Within optB88-vdW, Ta3Hf2C5 (space group I4/mmm) is found to have a computed band gap of 0.00 eV.
PdPt$_5$ (space group P$\bar{6}$m2) was studied in r²SCAN, where its computed band gap equals 0.00 eV.
Within WC, In$_3$AlSb$_2$As$_2$ (space group C2) (+1.6% equibiaxial strain in (100)) is found to have a computed band gap of 0.00 eV.
Cu$_3$In$_2$ScO$_6$ (space group P$\bar{3}$m1) (in the unit cell of Cu$_3$In$_2$AlO$_6$) was studied in HSEsol, where its computed band gap equals 2.01 eV.
TiSiC$_2$ (space group P3m1) (in the unit cell of NbSiC$_2$) was studied in AM05, where its computed band gap equals 0.67 eV.
LiAgSe (space group F-43m) was studied in GGA-PBEsol, where its computed band gap equals 0.15 eV.
Within HSE06@PBE, SnSi$_3$O$_8$ (space group C2/m) (-3% biaxial (010) strain at constant perpendicular cell length) is found to have a computed band gap of 6.21 eV.
zinc-blende cadmium telluride (space group F$\bar{4}$3m) (+2% equibiaxial strain in (111)) was studied in PBEsol+D3, where its computed band gap equals 0.58 eV. Experiment gives unstrained CdTe (zinc blende, F-43m) a band gap of 1.47 eV (298 K).
Within r²SCAN, TiWMoAl (space group F$\bar{4}$3m) is found to have a computed band gap of 0.00 eV.
Within PBE+D3(BJ), Ti$_4$S$_5$SeTe$_2$ (space group P3m1) (2 GPa) is found to have a computed band gap of 0.00 eV.
Within HSE06@PBE, W2Mo2S7Se (space group Pm) (-1% uniaxial strain along [010]) is found to have a computed band gap of 1.27 eV.
CuInTe2 (space group P3m1) was studied in B3PW91, where its computed band gap equals 0.00 eV. As measured, CuInTe2 (I-42d) has a band gap of 0.95 eV.
Rb$_2$PdC$_2$ (space group P$\bar{3}$m1) was studied in HSE06@PBE, where its computed band gap equals 2.52 eV. In the lab, it shows an optical gap of 2.77 eV (at the absorption edge's inflection point, at an unstated temperature, by diffuse reflectance, on a powder).
PbSiC$_2$ (space group P3m1) (-1.5% biaxial (10$\bar{1}$0) strain at constant perpendicular cell length) was studied in PW91, where its computed band gap equals 0.70 eV.
TaW$_2$MoS$_8$ (space group Pmm2) was studied in PBE+D3(BJ), where its computed band gap equals 0.00 eV.
Within GGA-PBE, KNiPS$_4$ (space group P4$_2$/mnm) (+2% equibiaxial strain in (001)) is found to have a computed band gap of 0.82 eV.